First-principles data

- GaAlSb<sub>2</sub> (R3m, no. 160): HSEsol atomic volume 28 Å3/atom
- AgBiTe2 (I-42d): r²SCAN+rVV10 atomic volume 38 Å3/atom [experiment: AgBiTe2 (P-3m1): volume = 29.89 Å³/atom (diffraction)]
- BaCa<sub>2</sub>O<sub>3</sub> (P-3m1, no. 164): r2SCAN atomic volume 16 Å3/atom
- CaCu5-type YCo<sub>5</sub>: r2SCAN atomic volume 14 Å3/atom [experiment: volume = 14.06 Å³/atom (diffraction)]